Crystal; Symmetry; Case; expt.; Method; Result
CaAlO(BO3); Ccc2; -; -; r2SCAN; theoretical min. direct gap 5.46 eV
TlOBr; Pmmn; -; -; r2SCAN+rVV10; "theoretical min. direct gap 1.14 eV; theoretical fundamental gap including spin–orbit effects 0.93 eV"
LaNI; C2/m; -; -; r2SCAN+rVV10; "theoretical min. direct gap 0.96 eV; theoretical fundamental gap including spin–orbit effects 0.82 eV"
MnVBr4; P2/m, #10; -; -; r2SCAN+U+rVV10; theoretical min. direct gap 3.12 eV
Ta2MoO6; C2/m, #12; -; -; r2SCAN; "theoretical min. direct gap 0.61 eV; theoretical fundamental gap including spin–orbit effects 0.45 eV"
Pb2CdO2Br2; C2/m, #12; -; -; r2SCAN+rVV10; "theoretical min. direct gap 2.76 eV; theoretical fundamental gap including spin–orbit effects 2.38 eV"
BaCoO2; P3121, #152; -; -; r2SCAN+U; theoretical min. direct gap 1.91 eV
CuMgVO4; Cmcm, #63; -; -; r2SCAN; theoretical min. direct gap 1.54 eV
BiInS2; P3m1, #156; -; -; r2SCAN+rVV10; "theoretical min. direct gap 1.53 eV; theoretical fundamental gap including spin–orbit effects 0.84 eV"
magnetoplumbite-type SrAl12O19; -; -; band gap 7.6 eV (magnetoplumbite, approximate); r2SCAN; theoretical min. direct gap 5.56 eV
Bi4Ta2O11; P-1; -; -; r2SCAN; "theoretical min. direct gap 3.31 eV; theoretical fundamental gap including spin–orbit effects 2.91 eV"
ordered ReSe1.5S0.5; P-1, #2; -; -; r2SCAN+rVV10; "theoretical min. direct gap 1.22 eV; theoretical fundamental gap including spin–orbit effects 1.11 eV"
HgNpCl5; P-1, #2; -; -; r2SCAN+rVV10; "theoretical min. direct gap 1.45 eV; theoretical fundamental gap including spin–orbit effects 1.33 eV"
PbSnTe2; P4/mmm, #123; -; -; r2SCAN+rVV10; "theoretical min. direct gap 0.13 eV; theoretical fundamental gap including spin–orbit effects 0.00 eV"
LiTlO; Pmmn, #59; -; -; r2SCAN+rVV10; "theoretical min. direct gap 1.15 eV; theoretical fundamental gap including spin–orbit effects 0.89 eV"
TiCl3; C2/c, #15; -; -; r2SCAN+U+rVV10; theoretical min. direct gap 1.75 eV
CaInI2Br; P21/m, #11; -; -; r2SCAN+rVV10; "theoretical min. direct gap 3.29 eV; theoretical fundamental gap including spin–orbit effects 3.01 eV"
Gd2Mo3O12; P-421m, #113; -; -; r2SCAN; theoretical min. direct gap 4.05 eV
chalcopyrite CuInS2; -; -; band gap 1.5 eV (tetragonal, direct); r2SCAN; theoretical min. direct gap 0.36 eV
WO(P2O7); C2/m; -; -; r2SCAN+rVV10; "theoretical min. direct gap 2.53 eV; theoretical fundamental gap including spin–orbit effects 2.52 eV"
Hf(SO4)2·4H2O; Fddd, #70; -; -; r2SCAN+rVV10; "theoretical min. direct gap 5.33 eV; theoretical fundamental gap including spin–orbit effects 5.30 eV"
CuCrO4; Imma, #74; -; -; r2SCAN+rVV10; theoretical min. direct gap 0.97 eV
BiAuS2; Pm, #6; -; -; r2SCAN+rVV10; "theoretical min. direct gap 1.16 eV; theoretical fundamental gap including spin–orbit effects 0.57 eV"
ilmenite-type TiSnO3; R-3; -; band gap 1.82 eV (powder, diffuse reflectance); r2SCAN+rVV10; "theoretical min. direct gap 1.61 eV; theoretical fundamental gap including spin–orbit effects 1.22 eV"
HgZnS2; Cm; -; -; r2SCAN; "theoretical min. direct gap 0.90 eV; theoretical fundamental gap including spin–orbit effects 0.89 eV"
B2S3; R-3c, #167; -; -; r2SCAN+rVV10; theoretical min. direct gap 1.49 eV
CdAlBr4; P-1, #2; -; -; r2SCAN+rVV10; theoretical min. direct gap 3.27 eV
SrAg0.25Cu0.75As; P63/mmc, #194; random alloy; -; HSE06; "theoretical min. direct gap 0.83 eV; theoretical bowing parameter b of the energy gap -0.34 eV"
Sr3Lu2O6; I4/mmm; -; -; r2SCAN; theoretical min. direct gap 3.15 eV
α-CaF2; -; -; smallest direct gap 12.1 eV (far-UV reflectance); r2SCAN; theoretical min. direct gap 8.29 eV
ordered GeTe0.5S0.5; P21/m, #11; -; -; r2SCAN; "theoretical min. direct gap 0.86 eV; theoretical fundamental gap including spin–orbit effects 0.58 eV"
Sr3CuRhO6; C2/c, #15; -; -; r2SCAN; theoretical min. direct gap 0.28 eV